Computed values

| formula | symmetry | case | theory | remark | result | experiment |
|---|---|---|---|---|---|---|
| fluorite-type GeO2 | - | - | GGA-PBEsol | - | mass density 6.379 g/cm3; ⟨dNN⟩ 2.068 Å; lattice constant a 4.776 Å; minimum pair distance r_min around Ge sites 2.068 Å | GeO2 (phase not stated): density 4.228 g/cm³ (given as specific gravity) |
| SnSi3O8 | Immm | - | GGA-PBEsol | - | mass density 5.122 g/cm3; ⟨dNN⟩ 1.804 Å; lattice constant a 5.661 Å; b-axis length 6.058 Å; unit cell dimension c 6.257 Å; average distance from Sn to its 6 nearest neighbors 1.998 Å | - |
| double perovskite InAgCs2Br6 | - | - | r²SCAN | - | mass density 4.745 g/cm3; ⟨dNN⟩ 2.957 Å; lattice constant a 11.06 Å; average nearest-neighbor distance at the 6-coordinate In site 2.702 Å | a = 11 Å (cubic double perovskite, powder, XRD) |
| rock-salt ScN | - | - | GGA-PBEsol | - | mass density 4.377 g/cm3; ⟨dNN⟩ 2.236 Å; lattice constant a 4.473 Å; average nearest-neighbor distance at the 6-coordinate N site 2.236 Å | density 4.21 g/cm³ (cubic, theoretical (fully dense) density), a = 4.44 Å (diffraction) |
| CuLi | P4/mmm | - | GGA-PBEsol | - | mass density 4.745 g/cm3; ⟨dNN⟩ 2.512 Å; average distance from Li to its 12 nearest neighbors 2.598 Å; average distance from Cu to its 12 nearest neighbors 2.598 Å | - |
| AgAl | P-3m1 | - | GGA-PBEsol | - | mass density 6.859 g/cm3; ⟨dNN⟩ 2.728 Å; lattice constant a 2.920 Å; unit cell dimension c 8.846 Å; average nearest-neighbor distance at the 12-coordinate Ag site 2.868 Å | - |
| zinc-blende CdTe | F-43m | +1.2% biaxial strain in the (001) plane | GGA-PBEsol | - | mass density 5.758 g/cm3; ⟨dNN⟩ 2.823 Å; shortest Te–X distance (X in the first shell) 2.823 Å; maximum first-shell bond length around tellurium 2.823 Å; out-of-plane strain normal to (001) -1.634 % | unstrained CdTe (cubic, F-43m): density 5.86 g/cm³ |
| A15 V3Ir | Pm-3n | - | GGA-PBEsol | - | mass density 10.84 g/cm3; ⟨dNN⟩ 2.434 Å; lattice constant a 4.729 Å; average nearest-neighbor distance at the 14-coordinate V site 2.748 Å | a = 4.785 Å (Cr3Si type) |
| AlRu | P213 | - | GGA-PBEsol | - | mass density 7.748 g/cm3; ⟨dNN⟩ 2.448 Å; lattice constant a 4.788 Å; average nearest-neighbor distance at the 7-coordinate Ru site 2.568 Å | AlRu (CsCl type (B2), Pm-3m): density 7.87 g/cm³ (theoretical density) |
| CdI2 | R-3m | - | PBE+D3(BJ) | - | mass density 5.693 g/cm3; ⟨dNN⟩ 2.998 Å; lattice constant a 4.242 Å; unit cell dimension c 20.56 Å; average nearest-neighbor distance at the 3-coordinate I site 2.998 Å | CdI2 (α, hexagonal): density 5.67 g/cm³ (303 K) |
| Cd2CaSb2 | P-3m1 | - | GGA-PBEsol | - | mass density 6.048 g/cm3; ⟨dNN⟩ 2.931 Å; lattice constant a 4.639 Å; unit cell dimension c 7.489 Å; average nearest-neighbor distance at the 7-coordinate Sb site 3.023 Å | a = 4.649, c = 7.597 Å (diffraction) |
| ε-FeSi | P213 | - | GGA-PBEsol | - | mass density 6.517 g/cm3; ⟨dNN⟩ 2.260 Å; lattice constant a 4.406 Å; average nearest-neighbor distance at the 13-coordinate Fe site 2.520 Å | density 6.1 g/cm³, a = 4.495 Å (cubic B20, X-ray diffraction) |
| VInBa2O6 | Fm-3m | - | r²SCAN | - | mass density 6.647 g/cm3; ⟨dNN⟩ 2.118 Å; lattice constant a 8.123 Å; average nearest-neighbor distance at the 6-coordinate V site 1.894 Å | - |
| NbHfC2 | P4/mmm | - | GGA-PBEsol | - | mass density 10.60 g/cm3; ⟨dNN⟩ 2.254 Å; lattice constant a 3.204 Å; unit cell dimension c 4.508 Å; average nearest-neighbor distance at the 6-coordinate Nb site 2.261 Å | - |
| ZrIrSi3 | I4mm | - | GGA-PBEsol | - | mass density 7.702 g/cm3; ⟨dNN⟩ 2.431 Å; lattice constant a 4.060 Å; unit cell dimension c 9.619 Å; average nearest-neighbor distance at the 17-coordinate Zr site 3.139 Å | - |
| wurtzite GaAs | - | - | GGA-PBEsol | - | mass density 5.292 g/cm3; ⟨dNN⟩ 2.449 Å; lattice constant a 3.991 Å; unit cell dimension c 6.580 Å; average nearest-neighbor distance at the 4-coordinate As site 2.452 Å | a = 3.989, c = 6.564 Å (powder); GaAs (zincblende, F-43m): density 5.32 g/cm³ (300 K) |
| NaCl-type LaS | - | - | GGA-PBEsol | - | mass density 5.803 g/cm3; ⟨dNN⟩ 2.903 Å; lattice constant a 5.806 Å; average nearest-neighbor distance at the 6-coordinate La site 2.903 Å | density 5.61 g/cm³ (cubic, 298 K), a = 5.854 Å (cubic) |
| NaCl-type ScSe | - | -0.75% axial strain in the [110] direction | GGA-PBEsol | - | mass density 5.255 g/cm3; ⟨dNN⟩ 2.694 Å; shortest Se–X distance (X in the first shell) 2.694 Å; maximum first-shell bond length around selenium 2.698 Å; average strain perpendicular to the loading direction 0.261 % | - |
| hcp Ag | P63/mmc | hexagonal close-packed starting structure | GGA-PBEsol | - | mass density 10.73 g/cm3; ⟨dNN⟩ 2.868 Å; lattice constant a 2.870 Å; unit cell dimension c 4.681 Å; minimum pair distance r_min around Ag sites 2.868 Å | a = 2.93, c = 4.79 Å (diffraction); Ag (cubic close-packed, Fm-3m): density 10.5 g/cm³ |
| W2Nb | P-3m1 | - | GGA-PBEsol | - | mass density 15.76 g/cm3; ⟨dNN⟩ 2.756 Å; lattice constant a 4.508 Å; unit cell dimension c 2.757 Å; average nearest-neighbor distance at the 8-coordinate W site 2.759 Å | - |
| AgCo2Al | P4/mmm | - | GGA-PBEsol | - | mass density 8.352 g/cm3; ⟨dNN⟩ 2.603 Å; lattice constant a 3.708 Å; unit cell dimension c 3.654 Å; average nearest-neighbor distance at the 12-coordinate Al site 2.609 Å | - |
| Heusler PbPd2Lu | Fm-3m | - | GGA-PBEsol | - | mass density 13.04 g/cm3; ⟨dNN⟩ 2.909 Å; lattice constant a 6.717 Å; average nearest-neighbor distance at the 8-coordinate Pb site 2.909 Å | a = 6.73 Å (powder X-ray diffraction) |
| rock-salt LiH | - | - | GGA-PBEsol | - | mass density 0.842 g/cm3; ⟨dNN⟩ 1.986 Å; lattice constant a 3.973 Å; average nearest-neighbor distance at the 6-coordinate Li site 1.986 Å | density 0.78 g/cm³ (288 to 293 K), a = 4.086 Å (cubic) |
| Li2RhIn | F-43m | - | GGA-PBEsol | - | mass density 6.379 g/cm3; ⟨dNN⟩ 2.695 Å; lattice constant a 6.224 Å; average nearest-neighbor distance at the 8-coordinate In site 2.695 Å | - |
| KH | Fm-3m | - | GGA-PBEsol | - | mass density 1.514 g/cm3; ⟨dNN⟩ 2.802 Å; lattice constant a 5.604 Å; average nearest-neighbor distance at the 6-coordinate K site 2.802 Å | density 1.43 g/cm³ (rock salt, X-ray density), a = 5.709 Å (rock-salt) |
| SiGe7 | P-43m | - | GGA-PBEsol | - | mass density 4.973 g/cm3; ⟨dNN⟩ 2.427 Å; lattice constant a 5.637 Å; average distance from Ge to its 4 nearest neighbors 2.445 Å; average distance from Si to its 4 nearest neighbors 2.412 Å | - |
| Al4NiCo3 | Im-3m | - | GGA-PBEsol | - | mass density 6.256 g/cm3; ⟨dNN⟩ 2.455 Å; lattice constant a 5.670 Å; average distance from Ni to its 8 nearest neighbors 2.455 Å; average distance from Co to its 8 nearest neighbors 2.455 Å | - |
| PdLi2Sb | F-43m | - | GGA-PBEsol | - | mass density 6.445 g/cm3; ⟨dNN⟩ 2.726 Å; lattice constant a 6.295 Å; average nearest-neighbor distance at the 8-coordinate Sb site 2.726 Å | - |
| NbRh | P63/mmc | - | r²SCAN | - | mass density 9.146 g/cm3; ⟨dNN⟩ 2.625 Å; lattice constant a 3.902 Å; unit cell dimension c 5.392 Å; average nearest-neighbor distance at the 8-coordinate Rh site 2.643 Å | - |
| L12 AlCu3 | Pm-3m | - | GGA-PBEsol | - | mass density 7.516 g/cm3; ⟨dNN⟩ 2.571 Å; lattice constant a 3.636 Å; average distance from Cu to its 12 nearest neighbors 2.571 Å; average distance from Al to its 12 nearest neighbors 2.571 Å | - |
| FeSb | P63/mmc | - | GGA-PBEsol | not the ground state | mass density 8.832 g/cm3; ⟨dNN⟩ 2.534 Å; lattice constant a 3.948 Å; unit cell dimension c 4.947 Å; average nearest-neighbor distance at the 8-coordinate Fe site 2.563 Å | density 8.05 g/cm³ (hexagonal, X-ray diffraction), a = 4.06, c = 5.13 Å (NiAs type, composition may deviate from nominal) |
| InPd2Y | Fm-3m | - | GGA-PBEsol | - | mass density 9.232 g/cm3; ⟨dNN⟩ 2.898 Å; lattice constant a 6.692 Å; average nearest-neighbor distance at the 8-coordinate In site 2.898 Å | - |